Compound, Space group, System, Method, Remark, Result, observed
YMgAlSe4, "Imma, orthorhombic", "V_{Y} defect, at the chemical potential limit most favorable to the defect", r2SCAN+rVV10 with HSE06 band edges, -, formation energy with Fermi level at valence band top (charge +3) 1.76 eV; formation energy with Fermi level at valence band top (charge +1) 1.97 eV; formation energy with Fermi level at valence band top (charge -1) 3.25 eV; formation energy with Fermi level at valence band top (charge -2) 4.30 eV; formation energy with Fermi level at valence band top (charge -3) 5.80 eV, -
A15 Ta3Sn, -, "(1 0 0)-oriented surface, terminated by half a layer of Ta over Ta2Sn", r²SCAN, -, surface energy 2.3 J/m2, -
Ca5Ga2As6, "Pbam, orthorhombic", "C_{As} defect, 4g site at (0.16, 0.82, 0), under growth conditions most favorable to the defect", r2SCAN with HSE06 band edges, further charges may be stable, formation energy with Fermi level in mid gap 3.18 eV, -
monoclinic Gd2O3, -, "V_{O}[0] defect, under O-rich growth conditions, 2a site at x = 0, y = 0, z = 0", r²SCAN, -, formation energy 6.6 eV, -
Ga2TeS2, "Cc, monoclinic", "S_{Ga} defect, at (0, 0.07, 0) on Wyckoff site 4a, growth optimized to form this defect", r2SCAN+rVV10 with HSE06 band edges, -, formation energy with Fermi level at valence band top (charge +3) 3.05 eV; formation energy with Fermi level at valence band top (charge +2) 2.46 eV; formation energy with Fermi level at valence band top (charge +1) 2.22 eV; formation energy with Fermi level at valence band top (charge 0) 2.95 eV; formation energy with Fermi level at valence band top (charge -1) 4.00 eV; formation energy with Fermi level at valence band top (charge -2) 5.86 eV, -
ZrCrP, "Pnma, orthorhombic", -, r²SCAN, -, volume 15 Å³/atom, -
Sr3Bi2Te2S4, "R-3m, rhombohedral", -, r2SCAN+rVV10, -, calculated layer band gap 1.83 eV; calculated layer least direct gap 2.06 eV; calculated layer band gap with spin-orbit coupling 0.98 eV, -
Ca4Nb2O9, P21/c, interstitial H, r2SCAN with HSE06 band edges, further charges may be stable, transition level above valence band (+1/-1) 4.17 eV; transition level below conduction band (+1/-1) 0.78 eV, -
YScO3, "Pnma, orthorhombic", Y_{i} defect, r2SCAN with HSE06 band edges, -, unpaired electrons (charge +3) 0.00; unpaired electrons (charge +2) 1; unpaired electrons (charge +1) 0.00; unpaired electrons (charge -1) 0.00; unpaired electrons (charge -2) 1, -
Sc4TeS2, Cmcm, "(100) surface, ending in Sc4TeS2 over Sc4TeS2", r²SCAN, -, outer atoms move out from slab middle (Te) 0.20 Å; outer atoms move out from slab middle (S) 0.04 Å, -
TiSnTe4, P2/m, -, r2SCAN+rVV10, -, nearest neighbours (Ti–Te) 2.77 Å; nearest neighbours (Sn–Te) 2.95 Å, -
U2Co2In, P4/mbm, "(110) surface, ending in 2 In over U", r²SCAN, -, work function 4.0 eV, -
La3GaO6, Cmc21, interstitial O, HSE06, -, transition level above valence band (+2/0) 0.92 eV; transition level below conduction band (+2/0) 4.56 eV; transition level above valence band (0/-2) 2.51 eV; transition level below conduction band (0/-2) 2.97 eV, -
CaSi2O5, P-1, interstitial H, r2SCAN with HSE06 band edges, -, transition level above valence band (+1/-1) 4.47 eV; transition level below conduction band (+1/-1) 2.47 eV, -
CrMnAs, "P4/nmm, tetragonal", "(1 0 0)-oriented surface, terminated by CrMnAs over CrMnAs", r²SCAN, -, tensile surface stress averaged over directions 0.9 N/m, -
Ba2Si5N8, Pmn21, "(100) surface, ending in half a plane of Si2N4 over Ba2Si3N4, from the bulk band edges", HSE06, -, electron affinity 1.6 eV, -
Ca5Ga2Sb6, "Pbam, orthorhombic", "Se_{Sb} defect, 4h site at (0.16, 0.09, 0.5)", r2SCAN+rVV10 with HSE06 band edges, further charges may be stable, transition level above valence band (+1/-1) 0.35 eV; transition level below conduction band (+1/-1) 0.02 eV, -
TeOF2, "P21, monoclinic", -, r2SCAN+rVV10 with HSE06 band edges, -, p type limit above valence band 2.19 eV; n type limit below conduction band 2.04 eV, -
InSnF3, "Cmc21, orthorhombic", -, r2SCAN+rVV10, -, calculated least direct gap with spin-orbit coupling 2.66 eV, -
BaYAgSe3, Cmcm, self-trapped electron, r2SCAN+rVV10, no self-trapped carrier was found, trapping energy 0.00 eV, -
Pt0.762Mo0.238S2, "P-3m1, trigonal", substitutionally disordered alloy, r2SCAN+rVV10, -, mean sizes of spin moments in atomic spheres (Mo) 0.51 μB, -
monoclinic HfO2, P21/c, Ca on Hf's site next to S on O's site, HSE06, shallow levels aren't counted, lowest stable charge -2 e, -
γ-Ca2SiO4, -, "V_{Ca} defect, 4a site at (0, 0, 0)", HSE06, -, emission width at 300 K (electron capture at charge -1) 0.75 eV, -
orthorhombic BaSi2, Pnma, "(100) surface, ending in Ba over Si, from the bulk band edges", HSE06, -, electron affinity 1.8 eV, BaSi2 (Pnma): electron affinity 3.2 eV (film)